{"formula": "MgZnSn2O6", "sg": "#146", "case": "+1.2% biaxial strain parallel to (0001)", "xc": "DFT (PBEsol)", "V/N [Å³ per atom]": 11.6}
{"formula": "TiSiC2", "sg": "#156", "case": "38% unlike-species pairs, P3m1 ordering", "xc": "WC", "remark": "doubtful: it includes the strain energy of another functional's geometry", "relative energy vs. P63mc ordering [meV/atom]": -33.18}
{"formula": "beta-trisilicon tetranitride", "sg": "#176", "case": "-0.5% strain applied along the [0001] axis", "xc": "DFT (PBE)", "static dielectric constant ε0": 8.1, "measured": "unstrained Si3N4 (P63/m): static permittivity = 7.9 (ceramic, hot-pressed, at 10 GHz)"}
{"formula": "TaHf2NbGe4", "sg": "#47", "xc": "DFT (PBEsol)", "V/N [Å³ per atom]": 17.3}
{"formula": "NaMgAs", "sg": "#129", "case": "-0.5% strain applied along the [100] axis", "xc": "DFT-LDA", "V/N [Å³ per atom]": 22.0, "measured": "unstrained NaMgAs (P4/nmm): volume = 23.18 Å³/atom (diffraction)"}
{"formula": "Sc2AgGeN4", "sg": "#187", "case": "strained +0.75% in shear between [0001] and [11-20]", "xc": "DFT (PBEsol)", "mean nearest-neighbor separation [Å]": 2.032, "minimum first-shell distance around Ag [Å]": 2.073, "first-shell Ag bond distance (max.) [Å]": 2.073}
{"formula": "MgZn5Se3Te3", "sg": "#156", "xc": "vdW-DF-cx", "calculated electronic band gap [eV]": 0.77}
{"formula": "NbWCN", "sg": "#156", "case": "+2.4% biaxial strain parallel to (0001)", "xc": "PET-OMAD-S (machine-learned potential)", "V/N [Å³ per atom]": 11.0}
{"formula": "2H-tungsten(IV) selenide", "case": "4 GPa", "xc": "DFT-LDA", "calculated Eg^dir [eV]": 1.721, "measured": "WSe2 (P63/mmc) at ambient pressure: smallest direct gap = 1.62 eV (300 K, piezoreflectance)"}
{"formula": "PbCuHfO4", "sg": "#107", "xc": "DFT (PBEsol)", "formation enthalpy [eV per atom]": -1.94}
{"formula": "PdRuSi", "sg": "P-62m", "xc": "DFT (PBEsol)", "net spin moment [Bohr magnetons per atom]": 0.08}
{"formula": "hexagonal titanium diboride", "case": "-2% biaxial strain parallel to (11-20)", "xc": "RPBE", "calculated electronic band gap [eV]": 0.00, "measured": "unstrained TiB2 (P6/mmm): band gap = 0 eV (a metal, no gap)"}
{"formula": "CaH12O6Br2", "sg": "#150", "case": "+1% [0001] uniaxial strain, lateral dimensions fixed", "xc": "DFT (PBEsol)", "static dielectric constant ε0": 7.8}
{"formula": "Mg7Ti", "sg": "#187", "case": "+1.5% biaxial strain parallel to (0001), zero out-of-plane strain", "xc": "SevenNet-l3i5 (machine-learned potential)", "E(ε) − E(0) [meV/atom]": 3.056, "mean in-plane normal stress in the tension-positive convention [GPa]": 1.432}
{"formula": "Pb2TeS", "sg": "#166", "case": "+3% biaxial strain parallel to (0001), zero out-of-plane strain", "xc": "DFT (r2SCAN)", "remark": "without LO-TO splitting", "highest phonon wavenumber at q = 0 (without LO–TO splitting) [cm-1]": 153}
{"formula": "SnGe2Te3", "sg": "#8", "case": "-3% biaxial strain parallel to (100)", "xc": "HSE06@PBE", "calculated electronic band gap [eV]": 0.32}
{"formula": "In3P2As", "sg": "Imm2", "xc": "DFT-LDA", "formation enthalpy [eV per atom]": -0.21}
{"formula": "SrCo2CO", "sg": "Fmmm", "xc": "DFT (PBE)", "near-Fermi-level density of states (DOS, window half-width ≈ 0.2 eV) [states/eV per atom]": 0.455, "electron spin polarization in an energy window around EF [%]": -2.39, "largest atomic spin magnetic moment [Bohr magnetons]": 0.133}
{"formula": "Hg3Zn3Ga2", "sg": "#38", "xc": "DFT (PBE)", "remark": "doubtful", "near-Fermi-level density of states (DOS, window half-width ≈ 0.2 eV) [states/eV per atom]": 0.370}
{"formula": "YInGaN3", "sg": "#44", "case": "in the YInAlN3 lattice", "xc": "DFT (PBE)", "directionally averaged hole effective mass (harmonic mean) [m_0]": 0.488}
{"formula": "Si4CSn3", "sg": "#6", "case": "2 GPa", "xc": "r²SCAN+rVV10", "remark": "doubtful: the k-mesh, or the interpolation on it, may be too coarse", "near-Fermi-level density of states (DOS, window half-width ≈ 0.2 eV) [states/eV per atom]": 0.188}
{"formula": "HInO2", "sg": "#31", "case": "-3.6% biaxial strain parallel to (001)", "xc": "PBE0@PBE", "calculated electronic band gap [eV]": 4.15, "measured": "HInO2 (Pmn21): optical gap = 3.7 eV (at an unstated temperature, by diffuse reflectance, on a powder)"}
{"formula": "Li5TiP3", "sg": "#15", "xc": "DFT (PBE)", "calculated Eg^dir [eV]": 0.843}
{"formula": "monoclinic lithium zirconium oxide", "case": "+1% biaxial strain parallel to (001)", "xc": "DFT (PBE)", "E(ε) − E(0) [meV/atom]": 1.268, "mean in-plane normal stress in the tension-positive convention [GPa]": 1.995}
{"formula": "SiGe", "sg": "Cm", "case": "-1.5% uniaxial strain along [100]", "xc": "HSE06@PBE", "remark": "doubtful: the step to a band edge, which was taken from another method's bands, may not hold here", "calculated electronic band gap [eV]": 0.77, "measured": "Si0.5Ge0.5 (alloy, amorphous): optical gap = 1.45 eV (film, hydrogenated a-Si,Ge:H, about 50 at.% Ge, glow discharge, Tauc plot)"}
{"formula": "Ba2ZrTiO6", "sg": "#25", "case": "-0.5% biaxial strain parallel to (010)", "xc": "MACE-MPA-0 (machine-learned potential)", "V/N [Å³ per atom]": 14.4}
{"formula": "Co3Pd2Ni2", "sg": "#160", "case": "-0.8% biaxial strain parallel to (0001)", "xc": "DFT (PBE)", "near-Fermi-level density of states (DOS, window half-width ≈ 0.2 eV) [states/eV per atom]": 1.288, "electron spin polarization in an energy window around EF [%]": -71.56, "largest atomic spin magnetic moment [Bohr magnetons]": 1.858, "E(ε) − E(0) [meV/atom]": 1.912, "mean in-plane normal stress in the tension-positive convention [GPa]": -3.248}
{"formula": "KLaHf2O6", "sg": "P4/mmm", "case": "at 3 GPa", "xc": "r²SCAN+D3(BJ)-ATM", "lowest ω_opt(Γ) (< 0 if imaginary) [cm-1]": -33.51}
{"formula": "gallium mononitride", "case": "+1.5% biaxial strain parallel to (0001)", "xc": "PBE+D3(BJ)", "calculated Eg^dir [eV]": 1.543, "measured": "unstrained GaN (hexagonal, P63mc): band gap = 3.45 eV"}
{"formula": "CeMg", "sg": "Pm-3m", "case": "+2.4% uniaxial strain along [001], other dimensions held", "xc": "DFT (PBE)", "remark": "doubtful", "near-Fermi-level density of states (DOS, window half-width ≈ 0.2 eV) [states/eV per atom]": 3.018}
{"formula": "Ta3VN4O4", "sg": "Cm", "xc": "DFT (PBEsol)", "remark": "doubtful", "conduction-band effective mass [m_0]": 1.81}
{"formula": "cadmium dichloride", "sg": "#166", "case": "+2% biaxial strain parallel to (0001)", "xc": "r²SCAN+D3(BJ)-ATM", "static dielectric constant ε0": 6.6}